Computed values

MgZnO2 (P3m1) | GW (G0W0@PBE) | calculated E_gap 3.7 eV [measured: Mg0.5Zn0.5O (alloy): band gap 4.5 eV (film)]
BaCaH4 (Pmn21) | PBE+D3(BJ) | V/N 15 Å³ per atom
EuAl4 (I4/mmm) | DFT-PBEsol | mass per unit volume 4.224 g/cc | average nearest-neighbour interatomic distance 2.714 Å | a-axis lattice constant 4.274 Å | c-axis lattice parameter 11.18 Å | average distance from the Eu site to its 16 nearest neighbors 3.396 Å [measured: density 3.997 g/cm³ (X-ray density), a = 4.411, c = 11.204 Å (single crystal, 188 K, single-crystal X-ray diffraction)]
Al8P7As (Pmm2) | DFT-PBEsol | hole effective mass (harmonic mean over directions) 0.331 m0